Calculated properties

| Crystal | Space group | Method | Magnetic moment [Bohr magnetons per atom] | experiment |
|---|---|---|---|---|
| SrCaP2Se6 | P-1 | HSEsol | 0.0 | - |
| B5PS4 | P3m1 | DFT-HSE06 | 0.0 | - |
| UCu2Si2 | I4/mmm | DFT-PBE | 0.0 | saturation moment per atom = 0.35 μB (single crystal, 2 K, magnetisation) |
| Ba2Ag9Al6Ge2 | R-3m | DFT-r2SCAN | 0.0 | - |